Calculated properties

1. wurtz-kesterite SnZnLi2Se4, point defect Ag(Li) (site 1 of 2), sublattice concentration 1/8: r²SCAN+rVV10 calculated widest gap near the Fermi level 1.783 eV, calculated gap between filled and empty levels 1.783 eV; vs lab value: undoped SnZnLi2Se4 (Pc): band gap 2.0 eV (powder, diffuse reflectance)
2. Cs2Li3GaO4 [Ibam], Se substituting for O, 1 in 16: TASK calculated widest gap near the Fermi level 5.558 eV, calculated gap between filled and empty levels 5.558 eV
3. monoclinic yttrium oxide [C2/m], point defect Pb(Y) (site 2 of 3), sublattice concentration 1/12: PBEsol (remark: doubtful: the moment doesn't fit the electron count, so bands are partly filled on this k-mesh) calculated widest gap near the Fermi level 2.582 eV, calculated gap between filled and empty levels 0.000 eV; vs lab value: undoped Y2O3 (Ia-3): band gap 5.6 eV (approximate)
4. CrVO4-type indium phosphate [Cmcm]: r2SCAN calculated widest gap near the Fermi level 3.310 eV, calculated gap between filled and empty levels 3.310 eV; vs lab value: band gap 3.8 eV
5. karrooite (MgTi2O5) [Cmcm], In substituting for Ti, 1 in 12: HSE06 calculated widest gap near the Fermi level 2.372 eV, calculated gap between filled and empty levels 2.135 eV, net spin moment of the cell 1 μB, largest spin moment on one atom 0.696 μB; vs lab value: undoped MgTi2O5 (Cmcm): band gap 3.6 eV (298 K)
6. GaIn2N3 [Cc], point defect Zn(Ga), sublattice concentration 1/6: HSE06 calculated widest gap near the Fermi level 1.166 eV, calculated gap between filled and empty levels 0.000 eV
7. CsFeCl4 (cesium tetrachloroferrate(III)) [Pnma], neutral point defect Cl(i), 24-site supercell: HSE06 calculated widest gap near the Fermi level 1.531 eV, calculated gap between filled and empty levels 1.531 eV, net spin moment of the cell 19 μB, largest spin moment on one atom 3.896 μB
8. Al3In3P4As2 [P3m1], point defect N(P) (site 4 of 4), sublattice concentration 1/12: r²SCAN+D3(BJ) calculated widest gap near the Fermi level 0.538 eV, calculated gap between filled and empty levels 0.538 eV
9. SnCa2GeSe4 [P2/m]: TM calculated widest gap near the Fermi level 1.026 eV, calculated gap between filled and empty levels 1.026 eV
10. Cd3Pb4SeTe6 [P-1], point defect Na(Cd) (site 2 of 2), sublattice concentration 1/6: PBEsol calculated widest gap near the Fermi level 0.261 eV, calculated gap between filled and empty levels 0.000 eV
11. Si4C [C2], point defect As(Si) (site 4 of 5), sublattice concentration 1/32: GFN1-xTB (tight binding) (remark: doubtful) calculated widest gap near the Fermi level 0.634 eV; vs lab value: Si0.8C0.2 (alloy, amorphous): band gap 2.0 eV (film, plasma-deposited from SiH4 and C2H4)
12. InGa2Al3As6 [Pmm2], Cd substituting for In, 1 in 4: LDA calculated widest gap near the Fermi level 0.446 eV, calculated gap between filled and empty levels 0.000 eV
13. TiS2I2, sheet: vdW-DF-C09 (remark: doubtful) calculated widest gap near the Fermi level 0.873 eV
14. SnSrNa2Cl6 [R3], point defect Ca(Na) (site 1 of 2), sublattice concentration 1/8: B1WC (remark: doubtful: the run may have ended in a false, metastable or unconverged electronic or spin state) calculated widest gap near the Fermi level 3.282 eV, calculated gap between filled and empty levels 1.112 eV, largest spin moment on one atom 0.131 μB
15. GaAlPAs [Pmm2]: HSE06 calculated widest gap near the Fermi level 1.912 eV, calculated gap between filled and empty levels 1.912 eV
16. TaBiCa2O6 [R-3], point defect Pb(Bi), sublattice concentration 1/4: AM05 calculated widest gap near the Fermi level 1.562 eV, calculated gap between filled and empty levels 0.000 eV